DFT results

[hybrid DFT (HSE06)] ordered Hg0.5Zn0.5S0.25Te0.75 (Pmmm, No. 47): computed VBM–CBM gap = 0.00 eV
[rVV10] C11H7N (P21, No. 4), (001)-plane biaxial strain: +2.25%: computed VBM–CBM gap = 2.52 eV
[DD-r2SCANH] Rb3VCO8 (Cm, No. 8): computed VBM–CBM gap = 6.63 eV
[DFT (PBEsol)] CoPd7B4 (Amm2, No. 38): computed VBM–CBM gap = 0.00 eV
[r2SCAN+rVV10] PbBiTe3 (P21/m, No. 11): computed VBM–CBM gap = 0.00 eV
[rVV10] C5H5FBrN (P21/m, No. 11), at 1.5 GPa: computed VBM–CBM gap = 2.24 eV
[rev-vdW-DF2] Ca3Fe2O5Br2 (I4/mmm, No. 139): computed VBM–CBM gap = 0.00 eV
[mBEEF] Ti3S5Se (R3, No. 146): computed VBM–CBM gap = 0.19 eV
[DFT (r2SCAN)] WV2O6 (P42/mnm), -0.75% uniaxial strain along [100]: computed VBM–CBM gap = 0.00 eV
[hybrid DFT (HSE06)] AgBa2Fe2N3 (Cc, No. 9): computed VBM–CBM gap = 1.57 eV
[DFT (LDA)] Ag4Ir5 (I4/mmm, No. 139), keeping the Ag4Cu5 lattice: computed VBM–CBM gap = 0.00 eV
[hybrid DFT (HSE06)] Ca3Ni7SiGe (R3m, No. 160): computed VBM–CBM gap = 0.00 eV
[GW (G0W0@r2SCAN)] Bi2Se2Te (Pm, No. 6): computed VBM–CBM gap = 0.76 eV; vs expt.: Bi2Se2Te (alloy, R-3m): band gap = 0.25 eV (ARPES at 10-80 K)
[HSE06+D3(BJ)] CH7In3O (P-1, No. 2): computed VBM–CBM gap = 2.35 eV
[hybrid DFT (HSE06)] AlCu6 (C2/m): computed VBM–CBM gap = 0.00 eV
[MS-PBEl] NbMo3Se6Te2 (Cm, No. 8): computed VBM–CBM gap = 0.00 eV